DFT results

formula & symmetry & case & method & remark & highest phonon wavenumber at q = 0 (without LO–TO splitting) [cm^-1] & experiment \\
\hline
intermetallic CoNi3 & No. 166 & - & DFT-r2SCAN & without LO-TO splitting & 302 & - \\
ordered Cs1.5Li1.5Bi & No. 166 & - & MACE-MPA-0 (machine-learned potential) & without LO-TO splitting & 404 & - \\
cooperite (PtS) & - & - & optB86b-vdW & without LO-TO splitting & 461 & - \\
copper chromium selenide (CuCrSe2) & No. 160 & 15 GPa & DFT-r2SCAN & without LO-TO splitting & 342 & - \\
HgCd2S2Te & No. 156 & - & Stillinger-Weber (force field) & without LO-TO splitting & 356 & - \\
Sn2Nb3S5Se5 & No. 156 & - & rVV10 & without LO-TO splitting & 340 & - \\
indium aluminum telluride (InAlTe3) & No. 11 & - & rVV10 & without LO-TO splitting & 370 & - \\
BSe & No. 166 & - & r2SCAN+D3(BJ) & without LO-TO splitting & 1044 & - \\
Pb2ZnBr5Cl & No. 8 & - & DFT-PBEsol & without LO-TO splitting & 214 & - \\
CdB2O4 & No. 66 & - & SevenNet-l3i5 (machine-learned potential) & without LO-TO splitting & 1109 & - \\
In4HgAs4Se & No. 160 & - & DFT-PBEsol & without LO-TO splitting & 219 & - \\
BeSr3N2O & No. 123 & - & DFT-PBEsol & without LO-TO splitting & 1201 & - \\
intermetallic Ta4WMoAg2 & No. 38 & - & PET-OMAD-S (machine-learned potential) & without LO-TO splitting & 225 & - \\
ZnHgSeS & No. 9 & uniaxial strain ε = -1.2% along [010] & DFT-HSE06 & without LO-TO splitting & 300 & - \\
BaPd2Al & Pmmn & - & DFT-PBEsol & without LO-TO splitting & 317 & - \\
Al2PSb & P3m1 & +2% biaxial strain in the (0001) plane & PET-OMAD-S (machine-learned potential) & without LO-TO splitting & 397 & - \\
MgGeO3 & P21/m & - & r2SCAN+D3(BJ) & without LO-TO splitting & 880 & MgGeO3 (R-3): highest zone-centre phonon 722 cm⁻¹ (powder, Raman and infrared spectroscopy) \\
zirconium oxide (ZrO2) & No. 137 & +4.5% [100]/[001] shear strain & DFT-r2SCAN & without LO-TO splitting & 650 & unstrained ZrO2 (tetragonal, P42/nmc): highest zone-centre phonon 648 cm⁻¹ (powder, Raman spectroscopy) \\
zinc tin bromide (ZnSnBr6) & No. 148 & - & DFT-PBEsol & without LO-TO splitting & 193 & - \\
intermetallic Li3Tl & No. 225 & - & DFT-r2SCAN & without LO-TO splitting & 348 & - \\
In2BAl2N5 & No. 160 & - & DFT-PBEsol & without LO-TO splitting & 1112 & - \\
Rb2AgAsF6 & Fm-3m & on the lattice of Rb2NaAsF6 & r2SCAN+D3(BJ)-ATM & without LO-TO splitting & 527 & - \\
In7P2As2Sb3 & No. 160 & uniaxial ε_[0001] = +2.4%, ε⊥ = 0 & DFT-r2SCAN & without LO-TO splitting & 295 & - \\
B4N2PAs & No. 156 & - & DFT-PBEsol & without LO-TO splitting & 988 & - \\
ordered PtSi0.75Ge0.25 & No. 6 & uniaxial strain ε = -1% along [001] & DFT-r2SCAN & without LO-TO splitting & 405 & - \\
1T-TaSe2 & - & uniaxial strain ε = +0.8% along [11-20] & rVV10 & without LO-TO splitting & 249 & - \\
barium aluminum oxide (BaAl2O4) & No. 5 & - & DFT-PBEsol & without LO-TO splitting & 953 & - \\
CuRb4KO2Se & No. 123 & - & DFT-r2SCAN & without LO-TO splitting & 633 & - \\
intermetallic BaLaZn3In & No. 156 & - & MACE-MPA-0 (machine-learned potential) & without LO-TO splitting & 150 & - \\
zirconium tin platinum selenide (Zr2SnPtSe8) & No. 156 & (0001)-plane biaxial strain: +2% & r2SCAN+D3(BJ) & without LO-TO splitting & 255 & - \\
ZrAgGa2 & P4/mmm & at 1.5 GPa & DFT-r2SCAN & without LO-TO splitting & 227 & - \\
yttrium zirconium nitride (Y2ZrN3) & No. 139 & - & PET-OMAD-S (machine-learned potential) & without LO-TO splitting & 560 & - \\